Computed values

- AlNO₄ (P3₂21, no. 154): HSE06@PBE calculated band-gap energy 7.47 eV
- layered α-LiAlO₂, -0.5% axial strain in the [0001] direction: HSE06@PBE calculated band-gap energy 8.34 eV
- Mg₃Ir (P6₃/mmc, no. 194): LAK calculated band-gap energy 0.00 eV
- Sb₄SSe₂Te₃, freestanding sheet: DFT (PBE) calculated band-gap energy 0.62 eV
- In₄Ga₄SSe₇ (Pm, no. 6): r2SCAN+rVV10 calculated band-gap energy 0.92 eV
- Na₂AgAsI₆ (Fm3̄m, no. 225), pressure: 2 GPa: WC calculated band-gap energy 0.00 eV
- mu-Nb₇Co₆, +1% axial strain in the [0001] direction: MS2 calculated band-gap energy 0.00 eV
- cubic Na₂MoO₄, +0.5% axial strain in the [001] direction: LAK calculated band-gap energy 4.83 eV; vs measured: unstrained Na2MoO4 (Fd-3m): optical gap = 4.57 eV (absorption edge from [F(R)hv]^2 plot, UV-Vis diffuse reflectance)
- Sn2SSe (R-3m): PW91 (remark: doubtful: so small a gap may close between the k-points) calculated band-gap energy 0.02 eV
- Zr₃GeO₈ (Immm, no. 71): HSE06@PBE calculated band-gap energy 3.84 eV
- LaY₂ScO₆ (R3, no. 146), +1% axial strain in the [112̄0] direction: AM05 calculated band-gap energy 4.25 eV
- InAl₃P₂As₂ (Pmm2, no. 25), +3% (010) biaxial strain: DFT (PBE) calculated band-gap energy 1.04 eV
- MgZn₂O₃ (Cm, no. 8), +1.2% (100) biaxial strain: mBJ calculated band-gap energy 3.27 eV; vs measured: MgZn2O3 (alloy, P63mc): band gap = 3.99 eV (film, optical transmission)
- thortveitite-type Cd2As2O7 (C2/m), -0.75% biaxial strain in the (001) plane: DFT (PBE) calculated band-gap energy 1.58 eV
- LaYAl₂O₆ (I4̄2m, no. 121), +0.8% axial strain in the [100] direction: DFT (PBEsol) calculated band-gap energy 3.63 eV
- CaHfO₂S (P4/mmm, no. 123), pressure: 9 GPa: DFT (PBE) calculated band-gap energy 2.17 eV